TaNi3 in I4/mmm by r2SCAN => volume 12.0 Å³ per atom; vs measured: TaNi3 (Pmmn): volume = 12.22 Å³/atom (diffraction)
magnesium tin nitride in #166 by r2SCANh => volume 11.1 Å³ per atom
MgFe2O4 in R3m, element: Li by r2SCAN => mean binding energy of Li in the voids 1.94 eV per atom, mean voltage on filling with Li 1.94 V, swelling on filling with Li -0.3 %
Bi2Y4O9 in #12 by HSE06 => calculated band gap 3.99 eV
Zn3CuZr2 in #191 by PBE => formation energy -0.25 eV per atom
Co4Fe3Si in #229 by PBE => magnetic moment 1.78 μB per atom
RuAgF7 in #186 by r2SCAN+rVV10 => magnetic moment 0.00 μB per atom
PtPdBr4 in #2 by r2SCAN+rVV10 => magnetic moment 0.00 μB per atom
CrAlLa2O6 in #225 by r2SCAN => density 6.69 g/cm³, energy above competing phases 21 meV/atom, cohesive energy 6.58 eV/atom
Be3La2Si3N8 in #143 by PBE => magnetic moment 0.00 μB per atom
antimony selenoiodide in #62 by HSE06 => calculated least direct gap 1.36 eV
strontium nitride iodide in #166 by HSE06 => calculated least direct gap 2.89 eV